Pb at the Al position (next to 10 Al, 1 Mo and 1 Ta) in triclinic TaMoCo3Al7 [P1, No. 1] (1/21 substitution) was studied in optB88-vdW (remark: doubtful: it includes the strain energy of another functional's geometry), where its ΔE_sub equals 2.18 eV.
Within vdW-DF, a neutral Na-on-Zn antisite in NaZnSeH [R-3m] (32-atom cell, from the pure elements) (remark: doubtful: it includes the strain energy of another functional's geometry) is found to have a formation energy of 1.29 eV.
Within LDA, the (101) facet of tetragonal Mg3Au2In [P4/mmm, No. 123] (12.5 Å thick film) (remark: doubtful: it includes the strain energy of another functional's geometry) is found to have an E_surf of 1.10 J/m2.
The (11-20) surface of ScPbIO6 [P312] (8.1 Å film) was studied in mBEEF, where its calculated smallest direct gap equals 2.382 eV.
A neutral Cd self-interstitial in orthorhombic Na2CdBr4 [Cmmm, No. 65] (28-atom supercell, elemental reference states) was studied in BEEF-vdW (remark: doubtful: it includes the strain energy of another functional's geometry), where its formation energy equals 1.30 eV.
A neutral C interstitial in Ir4Co [C2/m] (30-atom cell, Co-rich) was studied in r²SCAN, where its formation energy equals 1.81 eV.
Within HSE06, Ti substituting for Mo in wolframite-type MgMoO4 [P2/c] (1 in 4) (remark: doubtful: it includes the strain energy of another functional's geometry) is found to have a ΔE_sub of 1.04 eV.
Within r2SCAN+rVV10, Pd3InSn [C2/m] is found to have an atomic volume of 16.9 Å3/atom.
N at the C position in hexagonal Mo5Ge3C [P63/mcm, No. 193] (1/4 substitution) was studied in vdW-DF3-opt1, where its mean density of states in a window of roughly ±0.4 eV centred on EF equals 0.740 states/eV per atom.
Within optB86b-vdW, a neutral O vacancy in LiO [P-6m2] (48-atom cell, O-rich) (remark: doubtful: it includes the strain energy of another functional's geometry) is found to have a formation energy of 0.38 eV.
Within GGA-PBEsol, a neutral Hg-on-Zn antisite defect (site 2 of 3) in trigonal Cd4HgZn3Se8 [P3m1, No. 156] (48 atoms per supercell) is found to have a calculated energy gap between occupied and unoccupied states of 0.128 eV.
monoclinic Sn4MgZnO6 [Pm, No. 6] was studied in HSE06, where its E_form equals -1.39 eV atom⁻¹.
Within r2SCAN+D3(BJ), the (110) facet of tetragonal ScHfAu4 [P4/mmm, No. 123] (9.9 Å thick film) (remark: doubtful: the k-mesh, or the interpolation on it, may be too coarse) is found to have a mean density of states in a window of roughly ±0.2 eV centred on EF of 0.535 states/eV per atom.
Ti at the Bi position (6-fold site) in triclinic MnBi2Te4 [P-1, No. 2] (1/8 substitution) was studied in HSE06 (remark: not the ground state), where its calculated max. energy gap near EF equals 1.256 eV, its calculated energy gap between occupied and unoccupied states equals 1.256 eV, its net μ_spin per cell equals 21 μB and its highest spin magnetic moment among all atomic sites equals 4.663 μB. In experiments on undoped MnBi2Te4 (R-3m), the band gap is 0.17 eV (single crystal, 30 K, infrared interband onset).
A neutral Ge vacancy in SrNiSn2Ge [I4mm] (25-atom cell, from the pure elements) was studied in HSE06 (remark: doubtful: it includes the strain energy of another functional's geometry), where its formation energy equals 1.11 eV.
Within r²SCAN, the (110) facet of tetragonal CoPt2Ni [P4/mmm, No. 123] (5.7 Å thick film) is found to have a mean density of states in a window of roughly ±0.2 eV centred on EF of 0.897 states/eV per atom, a spin polarization around the Fermi energy of -64.01 % and a highest spin magnetic moment among all atomic sites of 2.278 μB.
Cu at the Ca position in tetragonal Sr4CaO5 [I4/m, No. 87] (1/4 substitution) was studied in DD-PBE0, where its calculated energy gap between occupied and unoccupied states equals 4.436 eV, its net μ_spin per cell equals 1 μB and its highest spin magnetic moment among all atomic sites equals 0.707 μB.
A thin (111)-oriented layer of Hf2Co6B (ca. 9 Å thick, in the ordered crystal's own setting) was studied in r²SCAN, where its calculated electronic band gap equals 0.00 eV.
Se substituting for Te in Sc6IrTe2 [P31m] (1 in 12) was studied in HSE06, where its mean density of states in a window of roughly ±0.4 eV centred on EF equals 0.584 states/eV per atom.
Within GGA-PBEsol, the (110) facet of tetragonal BaAg2Sb2 [P4/nmm, No. 129] (4.8 Å thick film) is found to have a workfunction of 3.87 eV.
Mn at the Pt position in L12 TiPt3 (1/24 substitution) was studied in r²SCAN (remark: doubtful), where its net μ_spin per cell equals 2.234 μB.
trigonal Sr3Ti2SnO9 [P-3m1, No. 164] was studied in LDA, where its calculated max. energy gap near EF equals 2.447 eV and its calculated energy gap between occupied and unoccupied states equals 2.447 eV.
trigonal Zr6ON [P312, No. 149] was studied in MACE-MPA-0 (machine-learned potential), where its atomic volume equals 18.2 Å3/atom.
Within HSE06, a neutral Te-on-S antisite in CaScCuS2Te [Cmcm] (36-atom cell) is found to have a calculated max. energy gap near EF of 0.852 eV and a calculated energy gap between occupied and unoccupied states of 0.852 eV.
Within HSE06, Pt at the Be position in beta-beryllium oxide (12.5% Pt doping) is found to have a calculated energy gap between occupied and unoccupied states of 2.024 eV, a net μ_spin per cell of 2 μB and a highest spin magnetic moment among all atomic sites of 1.252 μB.
Sb at the Ta position (site 2 of 2) in trigonal TiTa2WN4 [P3m1, No. 156] (12.5% Sb doping) was studied in rMS-RPBEl, where its mean density of states in a window of roughly ±0.4 eV centred on EF equals 0.211 states/eV per atom.
Within N12, the (11-20) facet of rhombohedral SrMgPd2 [R-3m, No. 166] (9.0 Å thick film) is found to have a workfunction of 3.17 eV.
Within HSE06, Sb substituting for Ti in δ′-Ti2N [I41/amd] (1 in 20) (remark: doubtful: it includes the strain energy of another functional's geometry) is found to have a ΔE_sub of 4.66 eV.
Au at the Pd position (site 2 of 2) in orthorhombic NaPd3Ge2 [Imma, No. 74] (1/18 substitution) was studied in r²SCAN, where its cell parameter a equals 7.298 angstrom, its b-axis lattice constant equals 10.04 angstrom, its c-axis length equals 5.820 angstrom, its average distance from the impurity site to the 4 nearest atoms equals 2.588 angstrom and its per-atom volume change ΔV/V0 equals 0.707 %.
Au at the Zn position in tetragonal Ca2Ag5Zn2 [P4/mmm, No. 123] (1/8 substitution) was studied in r²SCAN, where its cell parameter a equals 4.298 angstrom, its c-axis length equals 9.867 angstrom, its average distance from the impurity site to the 5 nearest atoms equals 2.725 angstrom and its per-atom volume change ΔV/V0 equals 0.488 %.
Within r²SCAN, Zn at the Ga position (site 2 of 2) in tetragonal In4Ga3Sb7 [I-4m2, No. 119] (1/6 substitution) is found to have a cell parameter a of 4.497 angstrom, a c-axis length of 44.69 angstrom, an average distance from the impurity site to the 4 nearest atoms of 2.652 angstrom and a per-atom volume change ΔV/V0 of -0.399 %.
Within LDA, a neutral Sc-on-Ga antisite defect in hexagonal ScGaAlN3 [P63mc, No. 186] (36-atom supercell, elemental reference states) (remark: doubtful: it includes the strain energy of another functional's geometry) is found to have a formation energy of -2.65 eV.